DFT results

Rb3NiO2 (space group P42/mnm, No. 136), uniaxial strain ∥ [110]: +1.5% | DFT-PBEsol | total magnetic moment per atom: 0.17 μ_B/atom
RaSiCl6 (space group R-3, No. 148) | DFT-r2SCAN | calculated electronic band gap: 3.82 eV
In4PAsBiSb (space group Pm, No. 6) | PET-MAD-S 1.6 (machine-learned potential) | formation energy per atom: -0.21 eV atom⁻¹
Mn6C2O (space group P42/mnm, No. 136) | DFT-HSE06 | density of electronic states g(E) within roughly 0.4 eV on either side of the Fermi level: 0.349 states/eV per atom | spin polarisation near the Fermi level: -1.90 % | max. atomic spin moment m_s: 3.338 Bohr magnetons
MgAgZn2Te4 (space group Ama2, No. 40) | PET-MAD-S 1.6 (machine-learned potential) | cell volume per atom: 30.4 Å³/atom
RbScGaF7 (space group Immm, No. 71) | DFT-PBEsol | average electron effective mass: 0.65 mₑ
Sr4MgO5 (space group I4/mmm) | DFT-HSE06 | formation energy per atom: -2.66 eV atom⁻¹
Zr4WMn5 (space group P4/mmm, No. 123), with the lattice vectors of Ti4WMn5 | DFT-PBEsol (remark: doubtful) | max. atomic spin moment m_s: 0.431 Bohr magnetons
TaNbI6Br2 (space group C2, No. 5), uniaxial strain ∥ [010]: -1.5% | HSE06+D3 | calculated electronic band gap: 0.77 eV
SrCaPb4O10 (space group P1, No. 1) | DFT-r2SCAN | formation energy per atom: -1.57 eV atom⁻¹
Pu4SeS3 (space group Pm-3m), +1.6% biaxial strain in the (001) plane | DFT-PBEsol (remark: doubtful) | E_strain: 7.630 meV atom⁻¹
CsGeO6Cl (space group P312, No. 149), uniaxial strain ∥ [11-20]: -1.6% | DFT-HSE06 | cell volume per atom: 14.5 Å³/atom
TaV3Co4Ge4 (space group Cm, No. 8) | MACE-MPA-0 (machine-learned potential) | bulk modulus: 197 GPa
CH6F6N3Bi (space group R-3m) | HSE06+D3 | cell volume per atom: 10.6 Å³/atom
Pb2Mg6Se4Te3S (space group Fmm2, No. 42), under biaxial strain of -3% in the (001) plane, other dimensions fixed | PBEsol+D3(BJ) | calculated lowest direct bandgap: 1.345 eV
GeSe (space group P63/mmc, No. 194), (10-10) plane strained biaxially by +1.2% | HISS | cell volume per atom: 22.8 Å³/atom [experiment: unstrained GeSe (Pnma): volume 22.57 Å³/atom (diffraction)]
La8As4Sb3P (space group I4/mmm) | DFT-r2SCAN | cell volume per atom: 31.6 Å³/atom
Ti5Al (space group Cmmm), +0.8% biaxial strain in the (001) plane | PET-MAD-S 1.6 (machine-learned potential) | E_strain: 0.895 meV atom⁻¹ | average in-plane stress (σ_xx + σ_yy)/2 (tensile > 0): 1.052 GPa
Sn2Si5C4Ge3 (space group R3m, No. 160) | GFN1-xTB (tight binding) | density of electronic states g(E) within roughly 0.4 eV on either side of the Fermi level: 0.228 states/eV per atom
ZnMoN2 (space group P3m1, No. 156) | LAK | calculated electronic band gap: 0.00 eV
MgTe (space group Fm-3m), +1% uniaxial strain along [001] | DFT-PBEsol | median optical excitation energy: 4.182 eV | E_strain: 0.686 meV atom⁻¹ | uniaxial stress (+ tensile, − compressive): 0.853 GPa
AgCuO2 (space group P21/c, No. 14) | DFT-PBEsol | cell volume per atom: 11.4 Å³/atom [experiment: volume 11.88 Å³/atom (diffraction)]
Mn3Pt (space group P-4m2, No. 115) | DFT-PBEsol | cell volume per atom: 12.6 Å³/atom [experiment: Mn3Pt (Pm-3m): volume 14.08 Å³/atom (diffraction)]
LaIr2 (space group Fd-3m) | r²SCAN+SOC | density of electronic states g(E) within roughly 0.2 eV on either side of the Fermi level: 0.606 states/eV per atom